DFT results

Experiment gives Te (P3121) a work function of 4.8 eV (photoelectric).
Q: What does DFT (PBE) give for the (0001) surface of trigonal Te (P3121) (13.9 Å film)?
A: The work function is 4.55 eV.

Q: What does DFT-LDA give for a neutral Sb-on-Al antisite in InAlAsSb (P3m1) (36-atom cell, from the pure elements)?
A: The defect formation energy is 1.42 eV.

Q: What does DFT-LDA give for Ge at the Si position (next to 6 Ni, 1 Pt and 6 Si) in PtNi₃Si₄ (R3) (6.25% Ge)?
A: The lattice constant a is 6.507 Å, the lattice constant c is 7.807 Å, the mean distance from the doped site to its 13 nearest neighbours is 2.693 Å and the change in volume per atom is 0.814 %.

As measured, NbN (phase not stated) has a work function of 3.92 eV.
Q: What does DFT (PBEsol) give for the (112̄0) facet of WC-type niobium(III) nitride (P6̄m2) (8.9 Å film)?
A: The work function is 4.13 eV.

Task: estimate the DFT (PBE) result for Sb substituting for Si (site 1 of 5) in Ge3Si5 (P3m1) (under -3% of biaxial strain in the (0001) plane, 1 in 20).
Answer: substitution energy 1.24 eV

Task: estimate the r²SCAN+D3(BJ) result for Si at the P position (next to 4 Al) in InGaAl₂P₄ (P3m1) (25% Si) (remark: doubtful).
Answer: net spin moment of the cell 0.306 μB and largest spin moment on one atom 0.086 μB

Task: estimate the MACE-MPA-0+D3(BJ) (machine-learned potential) result for a neutral Ga vacancy in ordered In₀.₇₅Ga₀.₂₅Se (P3m1) (32-atom cell, from the pure elements).
Answer: defect formation energy 1.93 eV

Q: What does r²SCAN+D3(BJ) give for Al at the Ga position (site 3 of 4) in Ga₆As₅Sb (R3) (1 in 12)?
A: The calculated widest gap near the Fermi level is 0.746 eV and the calculated gap between filled and empty levels is 0.746 eV.

Task: estimate the DFT (PBEsol) result for the (11-20) surface of HgZnSSe (P3m1) (4.0 Å film).
Answer: ionization energy 5.92 eV

Task: estimate the DFT (PBE) result for the (112̄0) facet of PdNiBiSb (P3m1) (4.1 Å film).
Answer: surface energy 0.52 J/m2

Q: What does DFT (PBE) give for the (110) facet of MgCd₂ZnS₂O₂ (Amm2) (8.7 Å film)?
A: The surface energy is 0.64 J/m2.

Q: What does HSE06@PBE give for a two-dimensional structure of MoSeTe (P3m1) (1 layer)?
A: The calculated band gap is 1.84 eV.

Task: estimate the optB88-vdW result for the (110) facet of TiGeSi (F222) (6.3 Å film).
Answer: density of states within about 0.2 eV of the Fermi level 0.484 states/eV per atom

Task: estimate the DFT (PBE) result for HfWC (P3m1).
Answer: lowest optical phonon at the zone centre (negative if imaginary) 115.4 cm⁻¹

Q: What does MACE-MPA-0 (machine-learned potential) give for rhombohedral lanthanum aluminium oxide (R3̄c)?
A: The highest zone-centre vibration of the computed cell is 715.7 cm⁻¹.

Q: What does DFT (PBE) give for the (110) facet of Hf₂Pd (I4/mmm) (6.9 Å film)?
A: The density of states within about 0.2 eV of the Fermi level is 1.142 states/eV per atom.

Task: estimate the HSE06@PBE result for the (100) facet of rutile germanium(IV) oxide (P4₂/mnm) (15.6 Å film).
Answer: ionization energy 9.65 eV

Q: What does MACE-MPA-0+D3(BJ) (machine-learned potential) give for ordered Zn₀.₅Cd₀.₅Se (P4̄m2)?
A: The bulk modulus is 25 GPa.

Q: What does DFT (PBEsol) give for a neutral Si vacancy (next to 2 C) in Si3CGe2 (Cm) (30-atom cell)?
A: The density of states within about 0.4 eV of the Fermi level is 0.252 states/eV per atom.

Task: estimate the revTPSS result for BaNbO₃ (P6₃/mmc).
Answer: density of states within about 0.4 eV of the Fermi level 0.213 states/eV per atom

Q: What does DFT (PBEsol) give for the (112̄0) facet of CoFe (R3̄m) (5.0 Å film)?
A: The surface energy is 2.74 J/m2.

Task: estimate the DFT (PBE) result for the (101̄0) facet of ordered Zr₀.₅Ti₀.₅N (R3̄m) (5.3 Å film) (remark: doubtful: it includes the strain energy of another functional's geometry).
Answer: surface energy 2.73 J/m2

Q: What does DFT (PBEsol) give for a neutral Ti vacancy (site 1 of 2) in BaSr2Ti3O9 (P-3m1) (30-atom cell)?
A: The net spin moment of the cell is 4 μB and the largest spin moment on one atom is 0.522 μB.

Task: estimate the DFT (PBEsol) result for Cu3In2AlO6 (C2/m).
Answer: energy of formation -1.46 eV/atom

Q: What does DFT (PBEsol) give for the (11-20) surface of CdHgSTe (R3m) (8.7 Å film)?
A: The mean distance to the nearest neighbour is 2.554 Å, the distance between the film's outermost nuclei is 7.475 Å and the shortest distance between two atoms is 2.464 Å.

When ZrO2 (monoclinic, P21/c) is measured, the mean surface energy is 1.9 J/m² (surface enthalpy, derived from calorimetric data).
Q: What does r2SCAN meta-GGA give for the (100) facet of ferroelectric orthorhombic zirconium(IV) oxide (5.3 Å film) (remark: doubtful: it includes the strain energy of another functional's geometry)?
A: The surface energy is 1.33 J/m2.

Task: estimate the HSE06 hybrid DFT result for a two-dimensional structure of Sb₃GaS₄Te₂ (remark: doubtful).
Answer: ionization energy 5.30 eV

In the lab, GeBiSbTe4 (trigonal, R-3m) shows a band gap of 0.2 eV.
Task: estimate the HSE06 hybrid DFT result for GeBiSbTe₄ (R3m) (remark: doubtful: the step to a band edge, which was taken from another method's bands, may not hold here).
Answer: calculated band gap 0.28 eV

Q: What does MS2 give for TiSiC₂ (P3m1)?
A: The hole mass (harmonic mean over directions) is 0.407 m_e.

When Sb (R-3m) is measured, the volume is 30.20 Å³/atom (diffraction).
Q: What does DFT (PBE) give for A7 elemental antimony?
A: The volume is 31.9 Å³/atom.

Task: estimate the DFT (PBEsol) result for the (100) facet of CsTlP₂S₆ (Imm2) (14.2 Å film).
Answer: electron affinity 4.01 eV

Measurements on ZnTe (F-43m) find an electron affinity of 3.5 eV (approximate value).
Task: estimate the DFT (PBE) result for the (10-10) surface of wurtzite ZnTe (P63mc) (7.5 Å film).
Answer: electron affinity 3.51 eV